DFT results

Q: What does optB88-vdW give for Ag5Li3 intermetallic [No. 123] (external pressure of 12 GPa)?
A: The density of states N(E) averaged over approximately E_F ± 0.2 eV is 0.318 states/eV per atom.

Task: estimate the MS-B86bl result for W5Mo3 [P4/mmm] (remark: doubtful).
Answer: density of states N(E) averaged over approximately E_F ± 0.2 eV 0.438 states/eV per atom

Task: estimate the PBEsol result for hcp yttrium [No. 194].
Answer: density of states N(E) averaged over approximately E_F ± 0.2 eV 1.963 states/eV per atom, mean Fermi speed 2.768 10⁵ m/s, Voigt–Reuss–Hill shear modulus 27.13 GPa, Young's modulus (Voigt–Reuss–Hill average) 67.10 GPa, ν_H 0.237 and longitudinal wave velocity of the polycrystalline aggregate 4.085 km/s
In the lab, it shows a shear modulus of 26.73 GPa, a Young's modulus of 63.3 GPa (low reliability), a Poisson's ratio of 0.243 (298 K) and a longitudinal speed of sound of 4.1 km/s (293 K).

Q: What does PBEsol+SOC give for the cobalt nickel nitride Co4Ni4N [No. 139]?
A: The density of states N(E) averaged over approximately E_F ± 0.2 eV is 1.423 states/eV per atom, the highest spin moment of any atom is 1.228 μB and the largest magnitude of the atomic orbital moment μ_L is 0.063 μB.

Q: What does r2SCAN+D3(BJ) give for the indium lanthanum arsenide In3LaAs2 [No. 164]?
A: The density of states N(E) averaged over approximately E_F ± 0.2 eV is 0.488 states/eV per atom.

Task: estimate the rev-vdW-DF2 result for NbCr2Se5S [No. 8] (+0.5% [010] uniaxial strain).
Answer: density of states N(E) averaged over approximately E_F ± 0.2 eV 0.457 states/eV per atom, spin polarization near the Fermi level 28.91 %, highest spin moment of any atom 2.497 μB, ΔE vs. the undeformed cell 0.082 meV per atom and uniaxial tensile stress (negative in compression) 0.504 GPa

Task: estimate the PBEsol result for CoNi2Sn3 intermetallic [No. 164] (lattice fixed to that of CoNi2Al3).
Answer: density of states N(E) averaged over approximately E_F ± 0.2 eV 0.260 states/eV per atom, Voigt–Reuss–Hill shear modulus 100.8 GPa, Young's modulus (Voigt–Reuss–Hill average) 281.2 GPa, elastic modulus C11 600.2 GPa, elastic modulus C12 384.1 GPa and elastic modulus C13 357.9 GPa

Task: estimate the r²SCAN result for MgPt4Ga3 [R-3m] (at 8 GPa).
Answer: density of states N(E) averaged over approximately E_F ± 0.2 eV 0.261 states/eV per atom

Q: What does SCAN give for zirconium digermanide (ZrGe2) [No. 180]?
A: The density of states N(E) averaged over approximately E_F ± 0.2 eV is 0.370 states/eV per atom.

Q: What does PBEsol give for FeNi4In5 intermetallic [No. 123]?
A: The density of states N(E) averaged over approximately E_F ± 0.2 eV is 0.666 states/eV per atom, the spin polarization near the Fermi level is -37.78 % and the highest spin moment of any atom is 2.180 μB.

Task: estimate the TM result for Fe2AlB2 [Cmmm].
Answer: density of states N(E) averaged over approximately E_F ± 0.2 eV 0.335 states/eV per atom, spin polarization near the Fermi level -5.92 % and highest spin moment of any atom 1.349 μB
Measurements on it find an ordered moment of 1 μB (orthorhombic AlFe2B2 type, powder, for Fe, magnetometry).

Task: estimate the SCAN+rVV10 result for LaTiZr6 intermetallic [No. 187].
Answer: density of states N(E) averaged over approximately E_F ± 0.2 eV 0.897 states/eV per atom

Q: What does GAM give for Cd2PbSiSb4 [No. 121]?
A: The density of states N(E) averaged over approximately E_F ± 0.2 eV is 0.250 states/eV per atom.

Q: What does WC give for TaW2Ru [Fm-3m] (on the lattice of TaW2Ag)?
A: The density of states N(E) averaged over approximately E_F ± 0.2 eV is 0.902 states/eV per atom.

Q: What does SCAN+rVV10 give for the hafnium magnesium silicide Hf2MgSi2 [No. 71]?
A: The density of states N(E) averaged over approximately E_F ± 0.2 eV is 0.291 states/eV per atom.

Q: What does LDA give for the nickel palladium selenide NiPdSe2 [No. 58]?
A: The density of states N(E) averaged over approximately E_F ± 0.2 eV is 0.557 states/eV per atom.

Task: estimate the WC result for CdAg3 intermetallic [No. 194] (lattice fixed to that of PdAg3).
Answer: density of states N(E) averaged over approximately E_F ± 0.2 eV 0.246 states/eV per atom

Q: What does r²SCAN give for Sr2MgGa3 [Cm]?
A: The density of states N(E) averaged over approximately E_F ± 0.2 eV is 0.371 states/eV per atom.

Q: What does PBEsol give for CoPb2 intermetallic [No. 12]?
A: The density of states N(E) averaged over approximately E_F ± 0.2 eV is 0.785 states/eV per atom, the spin polarization near the Fermi level is -36.16 %, the Voigt–Reuss–Hill shear modulus is 23.18 GPa, the Young's modulus (Voigt–Reuss–Hill average) is 62.12 GPa, the highest spin moment of any atom is 1.056 μB and the ν_H is 0.340.

Task: estimate the PBEsol+SOC result for CeCu2Sn2 intermetallic [No. 139].
Answer: density of states N(E) averaged over approximately E_F ± 0.2 eV 2.120 states/eV per atom, highest spin moment of any atom 0.641 μB and largest magnitude of the atomic orbital moment μ_L 0.786 μB

Q: What does MS1 give for A15 Mo3Pt [No. 223] (under biaxial strain of +2% in the (001) plane)?
A: The density of states N(E) averaged over approximately E_F ± 0.2 eV is 1.048 states/eV per atom, the ΔE vs. the undeformed cell is 20.56 meV per atom and the avg. in-plane stress (+ = tension) is 10.70 GPa.

Task: estimate the SCAN result for Cu2Al3 intermetallic [No. 164] (+1.6% [1-100] uniaxial strain).
Answer: density of states N(E) averaged over approximately E_F ± 0.2 eV 0.244 states/eV per atom

Q: What does PBEsol give for the silver copper chloride AgCuCl6 [No. 148] (external pressure of 3 GPa)?
A: The density of states N(E) averaged over approximately E_F ± 0.2 eV is 0.923 states/eV per atom.

Task: estimate the M11-L result for Ca2PdRh3Ge2P2 [No. 5].
Answer: density of states N(E) averaged over approximately E_F ± 0.2 eV 0.532 states/eV per atom